Formula; Space group; Case; Method; Remark; V/N [Å3/atom]; expt.
BaNa4Sb2; #166; -; B3PW91; -; 32.0; -
Hf4InN2Sn; #187; -; r2SCAN; -; 16.7; -
Ca2PdZnP2; P-6m2; -; vdW-DF-cx; -; 19.6; -
C4NbW3; #35; -; PET-MAD-S 1.6 (machine-learned potential); -; 10.8; -
MoRu; #59; -; SG4; -; 14.4; -
AsPdS4V2; #164; -; r2SCAN+SOC; -; 16.7; -
rutile HfO2; -; -2% (001) biaxial strain; LAK; -; 12.3; unstrained HfO2 (P21/c): volume = 11.53 Å³/atom (diffraction)
BaCdPb; #194; -; HSE06; -; 36.0; -
BaCdSr2Te4; #10; -; PBEsol; -; 35.6; -
F3MoNa3O3; #146; -; MACE-MPA-0 (machine-learned potential); -; 14.2; volume = 13.31 Å³/atom (diffraction)
AgAlSe3SiTe; #1; -; r2SCAN; -; 26.4; -
InSn; #123; -; r2SCAN; -; 27.0; -
MnMo2Re; #216; -; MS2; not the ground state; 14.5; -
Ta3Tl; #123; -; r2SCAN+rVV10+SOC; -; 18.6; -
C3Ta2Ti; #71; -; SG4; -; 10.6; -
Ag2V3; #139; -; r2SCAN+SOC; -; 14.9; -
AtTe; #2; -; BEEF-vdW; doubtful: it relaxed to a cell whose proportions differ from the given one's by over 8%; 54.3; -
Co3NiRu2Ta2; #12; -; r2SCAN+SOC; -; 12.8; -
AgBaHfNaSe4; #82; -; HSE06; -; 29.5; -
Hf2PtV3; #166; ε_[0001] = +0.75%, uniaxial; OFR2; -; 16.0; -
Al2GaN3; #44; at 20 GPa; r2SCAN+D3(BJ); -; 9.8; -
Cu3Au-type Pt3Sn; -; -; r2SCAN; -; 16.3; volume = 16.00 Å³/atom (diffraction)
Bi3Sc4Te; #65; -; MS1; -; 26.7; -
CdHf3N4; Pm-3m; -; mBEEF; -; 11.7; -
RbMgSbI6; P312; at 2 GPa; BEEF-vdW; -; 42.0; -
Mg2Si2Y; #123; +1.6% (001) biaxial strain; HSEsol; -; 20.3; -
Ta4WRe; P4/mmm; -; LDA; -; 16.3; -
GaN6Sc5; #10; -; PBEsol; -; 10.9; -
Cu5Sr; #216; -; MS-B86bl; -; 15.4; Cu5Sr (P6/mmm): volume = 16.21 Å³/atom (diffraction)
SrMgAsH; P3m1; -; revTPSS; -; 19.9; -
ordered InAsS0.5Te2.5; #160; -; BEEF-vdW; -; 30.2; -
LiSbSe2; #166; -; PET-OMat-S+D3(BJ) (machine-learned potential); -; 22.1; -